[r2SCAN meta-GGA] SnSc₂CsTe₂ (No. 164): E_f = -1.1 eV per atom
[r2SCAN meta-GGA] V₂Tl₃RbO₇ (No. 156): E_f = -2.0 eV per atom
[r2SCAN meta-GGA] Hf₅As₄ (No. 64): E_f = -1.0 eV per atom
[r2SCAN+rVV10] Hg4SiTe6 (P213): E_f = -0.1 eV per atom
[r2SCAN+rVV10] Al₂NaKTe₂S₂ (No. 15): E_f = -1.1 eV per atom
[r2SCAN meta-GGA] MoCoZn (F-43m): E_f = 0.3 eV per atom
[r2SCAN meta-GGA] Ho2CrO6 (C2/c): E_f = -3.0 eV per atom
[HSE06 hybrid DFT] CaAl3BO7 (C2): E_f = -3.0 eV per atom
[r2SCAN+U] Mg₁₂La₂O₁₅ (No. 115): E_f = -3.1 eV per atom
[r2SCAN meta-GGA] SnZnMgO₄ (No. 122): E_f = -2.1 eV per atom
[r2SCAN+rVV10] Zr₃AlSi₂Te₃ (No. 59): E_f = -0.8 eV per atom
[r2SCAN meta-GGA] Ta₄₈Ge₁₅Sb (No. 1): E_f = -0.3 eV per atom
[r2SCAN meta-GGA] Nb₅Te₄ (No. 87): E_f = -0.4 eV per atom
[r2SCAN meta-GGA] A-type neodymium(III) oxide, NSP calculation: E_f = -3.6 eV per atom [observed: Nd2O3 (P-3m1): formation enthalpy -1808 kJ/mol (powder, 298 K, solution calorimetry)]
[HSE06+D3] Al₂MgTe₄ (No. 166): E_f = -0.6 eV per atom
[r2SCAN+rVV10] Ta2Pt3Se4S4 (Pbam): E_f = -0.8 eV per atom
[r2SCAN meta-GGA] ThBaS₃ (No. 62): E_f = -2.4 eV per atom
[r2SCAN meta-GGA] half-Heusler NiZrGe: E_f = -0.9 eV per atom
[r2SCAN meta-GGA] Mo₂Ti (No. 164): E_f = -0.1 eV per atom
[r2SCAN meta-GGA] Hf2TaB2 (P4/mbm), no spin: E_f = -0.6 eV per atom
[r2SCAN meta-GGA] Ba3Te2O7 (C2/c): E_f = -2.2 eV per atom
[r2SCAN+U] Ti₆Cu₆Sr₇O₁₇S₆ (No. 71): E_f = -2.6 eV per atom
[r2SCAN+rVV10] Si₅Se (No. 63): E_f = -0.1 eV per atom
[HSE06 hybrid DFT] luzonite-type In₀.₂₅Ga₀.₇₅P (No. 215): E_f = -0.5 eV per atom
[r2SCAN meta-GGA] Ti₁₄Ba₃N₂₁ (No. 143): E_f = -1.6 eV per atom
[r2SCAN meta-GGA] MgSc2Se4 (Pmma): E_f = -1.7 eV per atom
[HSE06 hybrid DFT] lithium orthotantalate (No. 217): E_f = -2.6 eV per atom
[r2SCAN meta-GGA] CuSbSe (No. 31): E_f = -0.1 eV per atom
[HSE06 hybrid DFT] Rb₁₁La₈Ta₁₂O₄₈H (No. 1): E_f = -2.9 eV per atom
[r2SCAN+rVV10] Ba₃O₂ (No. 166): E_f = -2.2 eV per atom
[r2SCAN+rVV10] In₄CsAs₃Se₂ (No. 15): E_f = -0.7 eV per atom
[r2SCAN meta-GGA] Sn₂AlAg₅ (No. 25): E_f = 0.1 eV per atom